Crystal & Space group & Case & measured & Functional & Remark & Result \\
\hline
NNi4 & Pm-3m, No. 221 & - & - & OFR2 & - & magnetic moment per atom 0.28 μB per atom \\
CdHg4S3Te2 & R3m & on the lattice of MgHg4S3Te2 & - & DFT (LDA) & - & calculated E_gap 0.00 eV \\
Al2HfMgO6 & R3, No. 146 & - & - & DFT-PBEsol & - & CBM effective mass 0.62 m_e \\
IrNiSi4 & R-3m, No. 166 & - & - & DFT-PBEsol & - & mean atomic volume 14.2 Å3/atom \\
C6Mo5W & P-6m2, No. 187 & - & - & DFT-r2SCAN & - & resistivity ρ at 300 K 9.4 μΩ-cm \\
Cd6S5Se & P31m, No. 157 & - & - & DFT-r2SCAN & - & hole conductivity effective mass (directional harmonic mean) 0.396 m_e \\
rocksalt CaSe & - & +1.5% uniaxial strain along [111], other dimensions held & unstrained CaSe (NaCl structure, Fm-3m): smallest direct gap 4.9 eV (2 K, at X) & DFT-HSE06 & - & calculated minimum direct band gap 4.043 eV \\
ordered In0.25Ga0.75Sb0.25As0.75 & Pm, No. 6 & - & - & r2SCAN+SOC & doubtful: it includes the strain energy of another functional's geometry & E_mix (ref. InGa3As4 and InGa3Sb4, both Pmm2) 21.82 meV atom⁻¹ \\
CLa3 & R-3m, No. 166 & on the lattice of Y3C & - & DFT-HSE06 & - & calculated E_gap 0.00 eV \\
ordered Mg0.75Zn0.25O & P-6m2, No. 187 & +0.75% biaxial strain in the (0001) plane & - & PET-OMat-S (machine-learned potential) & - & E_strained − E_unstrained 0.909 meV atom⁻¹; average in-plane stress (σxx + σyy)/2 (tensile > 0) 1.645 GPa \\
Pt3W & P4/mmm, No. 123 & - & - & DFT-r2SCAN & - & in-plane ρ0 × λ (⊥ c) 5.569 10⁻¹⁶ Ω m²; bulk resistivity × MFP, c direction 11.94 10⁻¹⁶ Ω m² \\
Cu4NbZn & F-43m, No. 216 & - & - & r2SCAN+SOC & - & calculated E_gap 0.00 eV \\
Al3CoNi2 & P-3m1, No. 164 & - & - & r2SCAN+rVV10 & - & bulk resistivity × MFP, c direction 7.871 10⁻¹⁶ Ω m² \\
Hg2Zn4Se3Te3 & P3m1 & - & - & PET-OMAD-S (machine-learned potential) & without LO-TO splitting & highest phonon wavenumber at q = 0 (without LO–TO splitting) 221 1/cm \\
AlC2Ta3 & P63/mmc, No. 194 & - & volume 13.18 Å³/atom (293 K, diffraction) & DFT-PBEsol & - & mean atomic volume 13.0 Å3/atom \\
Mg2CdZnO4 & Pmmm & - & - & rVV10 & - & hole conductivity effective mass (directional harmonic mean) 0.841 m_e; isotropic shear modulus μ (Hill approximation) 72.50 GPa; Young's modulus (Voigt–Reuss–Hill average) 186.7 GPa; isotropic Poisson ratio (VRH) 0.288; longitudinal acoustic velocity (polycrystalline average) 6.660 km/s \\